As1 Ga2 In2 P3 (space group Cc, monoclinic)
functional: DFT-r2SCAN
volume: 24 Å³ per atom

Al2 As3 Bi3 Ga4 (space group P3m1, trigonal), on the lattice of Ga4Al2As3Sb3
functional: DFT-PBEsol
elastic constant C44: 23.68 GPa
Poisson's ratio (Hill average): 0.322
longitudinal speed of sound in a polycrystal: 3.962 km/s
transverse speed of sound in a polycrystal: 2.032 km/s
elastic Debye temperature: 229.3 K

Pt3 V1 Zn2 (space group P4/mmm, tetragonal), -1.6% biaxial strain in the (001) plane
functional: DFT-PBEsol
density of states within about 0.2 eV of the Fermi level: 0.484 states/eV per atom
energy relative to the unstrained cell: 7.723 meV/atom
mean in-plane stress, positive in tension: -5.649 GPa

C1 Cr1 (space group Fm-3m, cubic), -3% biaxial strain in the (001) plane
functional: DFT-PBEsol
density: 6.788 g/cm³
mean distance to the nearest neighbour: 1.956 Å
shortest distance from C to its first shell of neighbours: 1.956 Å
longest distance from C to its first shell of neighbours: 2.047 Å
strain normal to the (001) plane: 1.504 %

NaZrPO5 (space group C2/c)
functional: DFT-HSE06
lattice constant a: 7.039 Å
lattice constant b: 8.714 Å
lattice constant c: 7.486 Å
density: 3.614 g/cm³
mean distance to the nearest neighbour: 1.733 Å
β of the conventional cell: 115.7 °

Hg1 S1 Sn1 (space group Cmcm, orthorhombic), at 0.5 GPa
functional: r2SCAN+rVV10
density of states within about 0.2 eV of the Fermi level: 0.081 states/eV per atom

Cd1 Fe6 Si1 (space group R-3m, rhombohedral)
functional: DFT-r2SCAN
volume: 13 Å³ per atom

Al1 Pd6 Te1 (space group P4/mmm, tetragonal)
functional: DFT-r2SCAN
formation energy: -0.4 eV per atom

D022 NbPd3 (space group I4/mmm), +2.4% biaxial strain in the (001) plane, other dimensions held
functional: DFT-r2SCAN
mean distance to the nearest neighbour: 2.827 Å
shortest distance from Nb to its first shell of neighbours: 2.827 Å
longest distance from Nb to its first shell of neighbours: 2.833 Å

Fe6 P4 Zr1 (space group P-6m2, hexagonal)
functional: DFT-HSE06
remark: doubtful: it includes the strain energy of another functional's geometry
formation energy: -0.1 eV per atom

As1 Ga1 In4 P4 (space group R3m, rhombohedral)
functional: DFT-r2SCAN
volume: 25 Å³ per atom

Ca1 Lu2 O4 (space group Fd-3m, cubic)
functional: MACE-MPA-0+D3(BJ) (machine-learned potential)
formation energy: -3.7 eV per atom

Fe3 Ga3 Mn2 (space group Pmmm, orthorhombic)
functional: DFT-r2SCAN
lattice constant a: 3.635 Å
lattice constant b: 3.690 Å
lattice constant c: 7.727 Å
density: 7.796 g/cm³
mean distance to the nearest neighbour: 2.587 Å

Au1 Co4 Tb1 (space group F-43m, cubic)
functional: PET-OMat-S (machine-learned potential)
formation energy: -0.1 eV per atom

Al1 B2 Lu1 O6 (space group R-3, rhombohedral), +0.8% biaxial strain in the (0001) plane
functional: DFT-r2SCAN
volume: 10 Å³ per atom

Ag3Cu2NiSn2 (space group R3m)
functional: DFT-r2SCAN
formation energy: 0.1 eV per atom

Au1 Fe4 Hf5 (space group P4/mmm, tetragonal)
functional: MACE-MPA-0 (machine-learned potential)
bulk modulus: 139 GPa

O11 Sb2 Sr1 Ta2 (space group Cm, monoclinic)
functional: DFT-r2SCAN
electron effective mass: 0.52 electron masses

Ga1 Hf4 Ni1 Ru2 (space group R-3m, rhombohedral)
functional: DFT-r2SCAN
density of states within about 0.2 eV of the Fermi level: 0.649 states/eV per atom

Fe2 Nb1 V3 (space group P4/mmm, tetragonal)
functional: SevenNet-0 (machine-learned potential)
remark: doubtful: it relaxed to a cell whose proportions differ from the given one's by over 8%
volume: 13 Å³ per atom

Ag1 F3 Mn1 (space group Pm-3m, cubic)
functional: DFT (LDA)
formation energy: -1.9 eV per atom

Ba3 C3 N3 Rh1 (space group P6_3/m, hexagonal), -0.8% uniaxial strain along [11-20]
functional: DFT-r2SCAN
volume: 22 Å³ per atom

H6 Ni1 Pd1 Rb2 (space group P-3m1, trigonal)
functional: DFT-r2SCAN
bulk modulus: 28 GPa

HfSiO4 (space group F-43m), +2.4% uniaxial strain along [110]
functional: GW (G₀W₀@PBE)
theoretical smallest direct gap: 7.010 eV

stannite Cu2ZnSiTe4 (space group I-42m), +3% uniaxial strain along [110]
functional: PET-MAD-S 1.6 (machine-learned potential)
energy relative to the unstrained cell: 4.733 meV/atom
uniaxial stress, positive in tension: 1.909 GPa

Al3 Co1 Cu2 Li1 Nb1 Sc1 (space group Pm, monoclinic)
functional: BEEF-vdW
density of states within about 0.2 eV of the Fermi level: 0.810 states/eV per atom

2H-TaS2 (space group P63/mmc)
functional: DFT (LDA)
volume: 18 Å³ per atom
experimental value: volume = 19.18 Å³/atom (diffraction)

Br3 Cs1 Cu1 (space group P6_3/mmc, hexagonal)
functional: MACE-MPA-0 (machine-learned potential)
lowest optical phonon at the zone centre (negative if imaginary): -50.87 cm⁻¹

Si6 V2 W1 (space group C222, orthorhombic)
functional: DFT-PBEsol
bulk modulus: 203 GPa

In4 N1 P2 Sb1 (space group Pmm2, orthorhombic)
functional: PET-OMat-S (machine-learned potential)
shear modulus (Hill average): 27.43 GPa
Young's modulus (Hill average): 70.84 GPa
Poisson's ratio (Hill average): 0.291
Vickers hardness (empirical estimate): 4.143 GPa
longitudinal speed of sound in a polycrystal: 4.158 km/s
transverse speed of sound in a polycrystal: 2.258 km/s

Cd2 Hf1 N4 Zr1 (space group P2/m, monoclinic)
functional: DFT-HSE06
theoretical band gap: 2.8 eV

Ba1 Pd2 Sb2 (space group I4/mmm, tetragonal)
functional: SG4
density of states within about 0.2 eV of the Fermi level: 0.406 states/eV per atom